InZnY2 (Fm-3m, cubic); r2SCAN+SOC; density of states within about 0.2 eV of the Fermi level: 0.640 states/eV per atom; mean Fermi velocity: 3.769 10⁵ m/s
beta-GaNaO2; r²SCAN; volume: 13.1 Å³ per atom [experiment: volume 13.12 Å³/atom (diffraction)]
Pt3PdS8 (R-3m), sheet, 2 layers; HLE17; ionization potential: 7.57 eV
TiZr4Hf3N8 (P3m1, trigonal), nitrogen-site carbon (CN) (site 2 of 8), 4.17% C-doped; HISS; density of states within about 0.4 eV of the Fermi level: 0.196 states/eV per atom